[LDA] Ag2NiMn (#123): theoretical band gap = 0.00 eV
[PBE+D3(BJ)] SbGaSe2Te (#8), -1% biaxial strain in the (100) plane: average DOS within approximately ±0.2 eV of the Fermi level = 0.196 states/eV per atom, E_strain = 1.525 meV atom⁻¹, ⟨σ_∥⟩ (tension positive) = -0.855 GPa
[GFN1-xTB (tight binding)] hcp iridium, -2% biaxial strain in the (0001) plane (remark: without LO-TO splitting): maximum zone-center phonon frequency (no LO-TO splitting) = 102 cm⁻¹
[LAK] Zr6BSn2 (#189): theoretical band gap = 0.00 eV
[LDA] K2NiF4-type calcium orthosilicate, -1% biaxial strain in the (110) plane (remark: doubtful): reciprocal of the direction-averaged inverse hole effective mass = 1.112 m₀
[PBE] MnPtGa (P63/mmc), +1% uniaxial strain along [1-100]: average DOS within approximately ±0.2 eV of the Fermi level = 0.575 states/eV per atom, near-E_F spin polarization = -30.49 %, max. atomic spin moment m_s = 3.296 μ_B
[LDA] TaWC2 (#123): E_f = -0.23 eV per atom
[MACE-MPA-0 (machine-learned potential)] RuLaCa2O6 (#148) (remark: not the ground state): elastic stiffness coefficient c44 = 44.97 GPa, Poisson's ratio (Hill) = 0.316, longitudinal wave velocity of the polycrystalline aggregate = 6.154 km/s, transverse wave speed c_T in a polycrystalline solid = 3.192 km/s, elastic Debye temperature θ_D = 438.5 K
[rSCAN] titanium(IV) oxide (TiO2) (#225), on the lattice of HfO2: theoretical direct gap E_g,dir = 1.861 eV; vs experimental value: unstrained TiO2 (anatase, I41/amd): smallest direct gap = 3.5 eV
[PET-OMat-S (machine-learned potential)] CuAgAs2Te2 (#31): shear modulus (VRH average) = 14.15 GPa, E_VRH = 38.56 GPa
[r2SCAN+D3(BJ)] ReMoS2Se2 (#187), -1% uniaxial strain along [1-100]: average DOS within approximately ±0.2 eV of the Fermi level = 0.358 states/eV per atom
[HSE06] Ru4GeSi3 (#146), +1.5% biaxial strain in the (0001) plane (remark: doubtful): theoretical band gap = 0.60 eV
[PBEsol] RbMg4ScAs4 (P2/m), +3% biaxial strain in the (001) plane: reciprocal of the direction-averaged inverse hole effective mass = 0.231 m₀, E_strain = 12.06 meV atom⁻¹, ⟨σ_∥⟩ (tension positive) = 2.669 GPa
[PBE] TiVSi2 (#65): ρ = 4.657 g cm⁻³, avg. NN distance r_NN = 2.523 Å, lattice parameter a = 3.470 Å, unit-cell edge length b = 4.265 Å, lattice constant c = 7.466 Å, mean bond length between the V site and its 12 nearest neighbours = 2.678 Å
[PET-MAD-S 1.6 (machine-learned potential)] Ti2SiGe (#12): volume = 15.2 Å³ per atom
[rigid-ion Morse (force field)] GeSi3O8 (#10), -1.6% uniaxial strain along [100]: E_strain = 2.548 meV atom⁻¹, uniaxial stress (tension positive) = -6.008 GPa
[PBEsol] TiHfGe2Si2 (#5): average DOS within approximately ±0.2 eV of the Fermi level = 0.347 states/eV per atom
[PBEsol] FeCaPb2O4 (#47): total magnetic moment per atom = 0.41 μ_B/atom
[LDA] SnRbCsF6 (#156), +2% biaxial strain in the (10-10) plane, other dimensions held: theoretical direct gap E_g,dir = 5.140 eV
[PBE+D3] greenockite (cadmium monosulfide) (remark: doubtful): direction-averaged optical dielectric constant = 6.177, long-wavelength refractive index n_∞ averaged over polarisation directions = 2.485; vs experimental value: electronic permittivity = 5.2 (wurtzite, averaged), refractive index = 2.529 (wurtzite)
[PET-OMAD-S (machine-learned potential)] AlSc5N6 (#187) (remark: without LO-TO splitting): maximum zone-center phonon frequency (no LO-TO splitting) = 758 cm⁻¹
[PBE] Sr3Ba3Na2 (#160): ρ = 2.691 g cm⁻³, avg. NN distance r_NN = 4.132 Å, lattice parameter a = 6.799 Å, lattice constant c = 33.33 Å, mean bond length between the Na site and its 8 nearest neighbours = 4.164 Å
[PBE+rVV10L] hcp elemental ruthenium: theoretical band gap = 0.00 eV; vs experimental value: band gap = 0 eV (hexagonal, a metal, no gap)
[PBE] Co3NiRu (#107), on the lattice of RuNiAl3: total magnetic moment per atom = 1.57 μ_B/atom
[PBE+D3(BJ)] cubic LaAlO3 (Pm-3m), +1% biaxial strain in the (001) plane: E_strain = 2.436 meV atom⁻¹, ⟨σ_∥⟩ (tension positive) = 3.683 GPa
[rev-vdW-DF2] NiBNP (#187), +2.4% biaxial strain in the (0001) plane (remark: doubtful): Fermi velocity averaged over the Fermi surface = 2.698 10⁵ m/s
[PET-OMat-S (machine-learned potential)] NbLiNCl (#187): E_f = -0.79 eV per atom
[PBEsol] Y3Ir2Ga2Sb2 (C2/m), +1% uniaxial strain along [001]: lattice parameter a = 10.61 Å, unit-cell edge length b = 4.460 Å, lattice constant c = 8.999 Å, ρ = 9.329 g cm⁻³, avg. NN distance r_NN = 2.686 Å, shortest bond length from Ga to its first coordination sphere = 2.517 Å
[PBEsol] GeZrO4 (#65), +1% uniaxial strain along [010] (remark: without LO-TO splitting): maximum zone-center phonon frequency (no LO-TO splitting) = 770 cm⁻¹; vs experimental value: unstrained GeZrO4 (I41/a): highest zone-centre phonon = 802 cm⁻¹ (powder, Raman spectroscopy)
[PBEsol] CaBaO2 (#187): static dielectric constant ε_0 = 18.2
[PET-OMAD-S (machine-learned potential)] Mo4Nb (#166): shear modulus (VRH average) = 33.41 GPa, E_VRH = 95.49 GPa, elastic stiffness coefficient c11 = 319.4 GPa, elastic stiffness coefficient c12 = 155.9 GPa, elastic stiffness coefficient c13 = 173.5 GPa, elastic stiffness coefficient c33 = 381.1 GPa
[PBEsol] NbTaRb2O6 (#6), on the lattice of K2TaNbO6: theoretical direct gap E_g,dir = 2.120 eV